Computed values

Q: What does HSE give for Cs2 P4 Sn1 Zn3 [Ibam]?
A: The computed smallest direct band-gap energy Eg,dir is 1.05 eV.

Q: What does HSE give for KInTe2 [I4/mcm]?
A: The computed smallest direct band-gap energy Eg,dir is 1.99 eV and the computed band gap with SOC is 1.58 eV.

Q: What does HSE give for Al1 Ca1 F1 O4 Sr2 [Ima2]?
A: The computed smallest direct band-gap energy Eg,dir is 6.56 eV.

Q: What does HSE give for Ag1 C2 N3 [P3121]?
A: The computed smallest direct band-gap energy Eg,dir is 4.52 eV and the computed band gap with SOC is 4.36 eV.

Task: estimate the HSEsol result for As3 Cd2 P1 Sn2 [C2].
Answer: computed smallest direct band-gap energy Eg,dir 0.50 eV, ρ 5.57 g/cc and decomposition energy ΔEd (compound minus competing phases) 2 meV per atom

Task: estimate the HSE result for cubic BaTiO3.
Answer: computed smallest direct band-gap energy Eg,dir 3.30 eV and computed band gap with SOC 3.20 eV
Experimentally, it has a band gap of 3.41 eV (thermal gap from high-temperature equilibrium conductivity (above 600 C), conductivity minimum vs PO2).

Task: estimate the HSE result for Hf1 O4 Si1 [I41/amd].
Answer: computed smallest direct band-gap energy Eg,dir 7.68 eV

Q: What does HSE give for Li1 S2 Tb1 [R-3m] (remark: 4f levels left out)?
A: The computed smallest direct band-gap energy Eg,dir is 3.87 eV and the computed band gap with SOC is 2.78 eV.

Q: What does HSE give for ilmenite-type MgGeO3 [R-3]?
A: The computed smallest direct band-gap energy Eg,dir is 6.14 eV.
In the lab, MgGeO3 (Pbca) shows an optical gap of 5.68 eV (polycrystal, 295 K, diffuse reflectance).

Task: estimate the HSE result for Ruddlesden-Popper Ba2SnO4 [I4/mmm].
Answer: computed smallest direct band-gap energy Eg,dir 4.81 eV, computed band gap with SOC 4.45 eV, ρ 6.64 g/cc and decomposition energy ΔEd (compound minus competing phases) -31 meV per atom
Experimentally, Ba2SnO4 (I4/mmm) has a density of 6.4 g/cm³ (nanostructure, experimental, nanocrystalline powder, hydrostatic in toluene).

Task: estimate the r²SCAN result for pyrochlore Lu2Hf2O7 [Fd-3m].
Answer: computed smallest direct band-gap energy Eg,dir 3.19 eV

Task: estimate the HSE result for InOF [Fddd].
Answer: computed smallest direct band-gap energy Eg,dir 3.13 eV, ρ 6.58 g/cc and decomposition energy ΔEd (compound minus competing phases) -9 meV per atom
In experiments on it, the density is 6.6 g/cm³.